First-principles data

Mg2Cd4Se3Te3 (space group P3m1)
functional: r²SCAN
theoretical E<sub>g</sub> (direct): 0.968 eV

cubic NaBi<sub>2</sub> (space group Fd-3m)
functional: PBE
remark: doubtful
heat of formation: -0.1 eV atom⁻¹

orthorhombic ordered W<sub>0.6</sub>Mo<sub>0.4</sub> (space group Fmmm), +1% biaxial strain in the (001) plane
functional: EAM (force field)
energy relative to the unstrained structure: 4.966 meV/atom
average in-plane normal stress (+ tensile, − compressive): 4.940 GPa

hexagonal La<sub>2</sub>SSe<sub>2</sub> (space group P-6m2), -2.4% biaxial strain in the (10-10) plane
functional: GW (G₀W₀@PBE)
theoretical E<sub>g</sub>: 2.0 eV

Ga2AsSb (space group P-4m2), on the lattice of In2AsSb
functional: PBEsol
lowest ω<sub>opt</sub>(Γ) (< 0 if imaginary): 68.78 cm⁻¹

orthorhombic Cu<sub>3</sub>TaAs<sub>2</sub>I<sub>2</sub> (space group Cmm2), at 6 GPa
functional: PBE
atomic volume: 22 A^3/atom

rhombohedral P<sub>4</sub>Te<sub>3</sub> (space group R-3m)
functional: LDA
atomic volume: 22 A^3/atom

monoclinic Sb<sub>2</sub>ScAlO<sub>6</sub> (space group C2/m)
functional: PET-OMat-S (machine-learned potential)
remark: without LO-TO splitting
maximum zone-center phonon frequency (no LO-TO splitting): 813 cm⁻¹

monoclinic ordered Na<sub>0.25</sub>Li<sub>0.75</sub>H<sub>2</sub>N (space group C2)
functional: r²SCAN
lowest ω<sub>opt</sub>(Γ) (< 0 if imaginary): 27.45 cm⁻¹

eta-Cu<sub>2</sub>In
functional: PBEsol
average DOS within approximately ±0.2 eV of the Fermi level: 0.177 states/eV per atom

ZrPtS<sub>2</sub>Se<sub>2</sub>, two-dimensional structure, +1.5% uniaxial strain in its plane, at right angles to a shortest lattice vector
functional: TPSS
theoretical E<sub>g</sub> (direct): 0.958 eV

cubic HfRuSi (space group F-43m), on the lattice of HfCoSi
functional: PBEsol
theoretical E<sub>g</sub>: 0.0 eV

hexagonal LiCuS (space group P6<sub>3</sub>/mmc), +1% biaxial strain in the (0001) plane
functional: PET-OMat-S+D3(BJ) (machine-learned potential)
energy relative to the unstrained structure: 2.072 meV/atom
average in-plane normal stress (+ tensile, − compressive): 2.389 GPa

orthorhombic SnSi<sub>2</sub>O<sub>6</sub> (space group C222), at 4 GPa
functional: PBE
remark: doubtful
b-axis lattice constant: 9.296 Å

rhombohedral Ga<sub>7</sub>N<sub>2</sub>P<sub>5</sub> (space group R3m)
functional: PET-OMat-S (machine-learned potential)
atomic volume: 18 A^3/atom

cubic Cs<sub>2</sub>HgSe (space group Fm-3m), on the lattice of Cs2HgTe
functional: PET-OMAD-S+D3(BJ) (machine-learned potential)
bulk modulus K: 11 GPa

trigonal ordered HfS<sub>0.5</sub>Se<sub>0.5</sub>Te (space group P3m1)
functional: MS2
average DOS within approximately ±0.4 eV of the Fermi level: 0.204 states/eV per atom

1T-HfS2 (space group P-3m1)
functional: PET-OMat-S+D3(BJ) (machine-learned potential)
atomic volume: 21 A^3/atom

hexagonal NiMoP<sub>2</sub> (space group P6<sub>3</sub>/mmc), +2.4% uniaxial strain along [0001], other dimensions held
functional: MACE-MPA-0 (machine-learned potential)
lowest ω<sub>opt</sub>(Γ) (< 0 if imaginary): 83.31 cm⁻¹

trigonal CrWN<sub>2</sub> (space group P-3m1)
functional: MACE-MPA-0 (machine-learned potential)
E − E(P63/mmc ordering): 31.20 meV/atom

hexagonal Pt<sub>6</sub>GeSi<sub>2</sub> (space group P-62m)
functional: PBE
remark: doubtful: it includes the strain energy of another functional's geometry
heat of formation: -0.5 eV atom⁻¹

A15 Nb<sub>3</sub>Si
functional: PBEsol
bulk modulus K: 196 GPa

orthorhombic SiZrO<sub>4</sub> (space group Cmmm)
functional: PBE+U
atomic volume: 11 A^3/atom
lab value: SiZrO4 (I41/amd): volume 10.90 Å³/atom (diffraction)

tetragonal RuFe<sub>2</sub>Ni (space group P4/mmm)
functional: PBEsol
average DOS within approximately ±0.2 eV of the Fermi level: 1.201 states/eV per atom
avg. Fermi velocity v<sub>F</sub>: 2.298 10⁵ m/s
spin polarization around the Fermi energy: -11.18 %
largest local spin magnetic moment μ<sub>spin</sub>: 2.233 Bohr magnetons